DFT results

formula, symmetry, case, experiment, method, volume [Å³ per atom]
α2-trititanium aluminide, -, +1.2% (10-10) biaxial strain, "unstrained Ti3Al (P63/mmc): volume 16.72 Å³/atom (300 K, diffraction)", r2SCAN+D3(BJ)-ATM, 16.6
Al5Co4Ru, "Cmmm, no. 65", -1.6% (001) biaxial strain, -, r2SCAN, 11.5
Sn2GeSi, "I-42d, no. 122", -, -, SevenNet-0 (machine-learned potential), 28.7
Cu4Pt3, "R3m, no. 160", +2% (0001) biaxial strain, -, PET-OMat-S (machine-learned potential), 14.0